Computed values

Crystal & Symmetry & Case & Functional & Result & lab value \\
\hline
CrNbCSi & No. 160 & -1% biaxial strain in the (0001) plane & DFT (PBEsol) & a-axis length 2.940 Å; unit-cell parameter c 19.32 Å; density 6.373 g/cc; mean NN distance 2.158 Å; minimum first-shell distance around Nb 2.164 Å; distance from niobium to the furthest atom in its first coordination sphere 2.164 Å & - \\
NdMo$_{6}$Se$_{8}$ & No. 148 & - & DFT (PBEsol) & a-axis length 9.348 Å; unit-cell parameter c 11.93 Å; density 7.461 g/cc; mean NN distance 2.546 Å & a = 9.47, c = 11.93 Å (rhombohedral, hexagonal axes) \\
ordered Ge$_{0.25}$Si$_{0.75}$C & No. 156 & at 20 GPa & DFT (PBE) & a-axis length 3.042 Å; unit-cell parameter c 10.22 Å; density 4.155 g/cc; mean NN distance 1.789 Å; minimum first-shell distance around Si 1.830 Å; distance from silicon to the furthest atom in its first coordination sphere 1.871 Å & - \\
ordered Hf$_{0.5}$Zr$_{0.5}$SiO$_{4}$ & No. 119 & +0.5% biaxial strain in the (110) plane & DFT (PBE) & a-axis length 6.646 Å; unit-cell parameter c 6.048 Å; density 5.643 g/cc; mean NN distance 1.725 Å; minimum first-shell distance around Hf 2.134 Å; distance from hafnium to the furthest atom in its first coordination sphere 2.278 Å & - \\
NiSi2 & Fm-3m & - & r2SCAN meta-GGA & a-axis length 5.380 Å; density 4.899 g/cc; mean NN distance 2.330 Å; minimum first-shell distance around Si 2.330 Å; distance from silicon to the furthest atom in its first coordination sphere 2.330 Å & a = 5.395 Å (fluorite), density = 4.83 g/cm³ \\
ordered Sn$_{0.125}$Si$_{0.875}$C & No. 156 & +2.4% biaxial strain in the (0001) plane & r2SCAN meta-GGA & a-axis length 3.214 Å; unit-cell parameter c 20.54 Å; density 3.718 g/cc; mean NN distance 1.901 Å; minimum first-shell distance around C 1.846 Å; distance from carbon to the furthest atom in its first coordination sphere 2.062 Å & - \\
ordered FeSe$_{0.5}$Te$_{0.5}$ & No. 99 & -2.4% biaxial strain in the (001) plane & rev-vdW-DF2 & a-axis length 3.479 Å; unit-cell parameter c 6.247 Å; density 6.991 g/cc; mean NN distance 2.428 Å; minimum first-shell distance around Fe 2.383 Å; distance from iron to the furthest atom in its first coordination sphere 2.564 Å & - \\
In3GaSe4 & P3m1 & +2% uniaxial strain along [11-20] & PBE+D3(BJ) & a-axis length 3.958 Å; unit-cell parameter c 16.48 Å; density 5.357 g/cc; mean NN distance 2.611 Å; minimum first-shell distance around Ga 2.533 Å; distance from gallium to the furthest atom in its first coordination sphere 2.620 Å & - \\
WO3 & P4/nmm & - & DFT (PBE) & a-axis length 5.366 Å; unit-cell parameter c 3.984 Å; density 6.712 g/cc; mean NN distance 1.841 Å; shortest W–X distance (X any atom) 1.769 Å & a = 5.25, c = 3.915 Å (tetragonal, above 700 °C); WO3 (P21/c): density = 7.16 g/cm³ (crystalline, approximate) \\
Sr2B2CrO7 & P-421m & - & PBE+U & a-axis length 7.528 Å; unit-cell parameter c 5.110 Å & - \\
TaW3S7Se & P3m1 & -3% biaxial strain in the (0001) plane & PBE+D3(BJ) & a-axis length 3.109 Å; unit-cell parameter c 24.54 Å; density 8.372 g/cc; mean NN distance 2.414 Å; minimum first-shell distance around W 2.390 Å; distance from tungsten to the furthest atom in its first coordination sphere 2.517 Å & - \\
Al4P2AsN & Pmm2 & at 1.5 GPa & DFT (PBE) & a-axis length 3.700 Å; cell parameter along the b axis 7.546 Å; unit-cell parameter c 5.155 Å; density 2.986 g/cc; mean NN distance 2.157 Å; average N-site bond length (4 nearest neighbors) 2.006 Å & - \\
paratellurite (TeO$_{2}$) & - & - & DFT (PBEsol) & a-axis length 4.821 Å; unit-cell parameter c 7.446 Å; density 6.126 g/cc; mean NN distance 1.918 Å & a = 4.81, c = 7.613 Å (paratellurite, tetragonal), density = 6 g/cm³ (paratellurite, 293 K) \\
RuCo$_{4}$Si$_{10}$ & No. 12 & at 4 GPa & DFT (PBE) & a-axis length 12.10 Å; cell parameter along the b axis 3.787 Å; unit-cell parameter c 9.130 Å; density 5.300 g/cc; mean NN distance 2.288 Å; minimum first-shell distance around Si 2.255 Å & - \\
beta-Ge3N4 & P63/m & -2.4% biaxial strain in the (0001) plane & DFT (PBEsol) & a-axis length 7.863 Å; unit-cell parameter c 3.124 Å; density 5.439 g/cc; mean NN distance 1.815 Å; minimum first-shell distance around N 1.807 Å; distance from nitrogen to the furthest atom in its first coordination sphere 1.829 Å & unstrained Ge3N4 (P63/m): a = 8.038, c = 3.074 Å (powder); unstrained Ge3N4 (hexagonal): density = 5.25 g/cm³ (powder, 298 K) \\
CaCr4Zn8 & I4/mmm & - & DFT (PBE) & a-axis length 9.351 Å; unit-cell parameter c 4.756 Å & - \\